Compound, Symmetry, Case, Theory, Result, expt.
Ca2CoNi3, "P6_3/mmc, no. 194", -, r²SCAN, largest atomic moment 1.82 μB; magnetisation 0.28 T; size of the spin polarisation at Fermi level 52 %; lead of parallel spins over the best other order 16 meV per magnetic atom, -
TcSBr, F-43m, no spin, r2SCAN+rVV10, energy of formation -0.57 eV per atom, -
Rb2KTaSe4, "Cmc2_1, no. 36", -, r²SCAN, net moment 0.00 μB per atom, -
BaAg2As4, "I4/mmm, no. 139", -, HSEsol, calculated band gap 0.00 eV, -
lithium hydrosulfide, "Ama2, no. 40", -, r²SCAN, density 1.41 g/cm³; energy above competing phases -29 meV/atom; cohesive energy 3.16 eV/atom, LiHS (P42/mmc): density 1.38 g/cm³
CaBiO2I, "Cmcm, no. 63", -, r2SCANh, calculated band gap 3.92 eV, -
KCaZr2F11, P-1, -, r²SCAN, volume 16.5 Å³ per atom, -
LiMn4O8, "Cm, no. 8", -, r2SCAN+U+rVV10, volume 10.4 Å³ per atom, "LiMn4O8 (P213): volume 10.42 Å³/atom (293 K, diffraction)"